Calculated properties

CaTi2PAs in P3m1, at p = 4 GPa by DFT (PBE) -> average volume per atom 20 Å^3/atom
W3MoO12 in I4mm, ε_biax = -3% in the (001) plane by DFT (PBEsol) -> average volume per atom 14 Å^3/atom
SnSi5Ge6 in P-4m2 by revPBE -> average volume per atom 24 Å^3/atom
rutile WO2 by r2SCAN meta-GGA -> average volume per atom 11 Å^3/atom; vs measured: WO2 (P21/c): volume 11.09 Å³/atom (diffraction)
ScHf3Al12 in P4mm, -3% uniaxial strain along [001] by SevenNet-l3i5 (machine-learned potential) -> average volume per atom 17 Å^3/atom
TiRuIrAl in P4mm, -1% uniaxial strain along [110] by DFT (PBE) -> average volume per atom 14 Å^3/atom
VMn2Al in P42/mmc by DFT (PBE) (remark: doubtful) -> average volume per atom 12 Å^3/atom
Al3PAs2 in Cc by PET-OMat-S (machine-learned potential) -> average volume per atom 23 Å^3/atom
CrZrHfN3 in I4mm by MACE-MPA-0 (machine-learned potential) -> average volume per atom 11 Å^3/atom
Hg5Se4Te in I-4m2, ε_[001] = +1%, uniaxial by Stillinger-Weber (force field) -> average volume per atom 29 Å^3/atom
Zn2Cd2SSeTe2 in Pmm2 by DFT (PBE) -> average volume per atom 29 Å^3/atom
TiSn2S3Se3 in P3m1, ε_[1-100] = -2.4%, uniaxial by PBE+D3(BJ) -> average volume per atom 22 Å^3/atom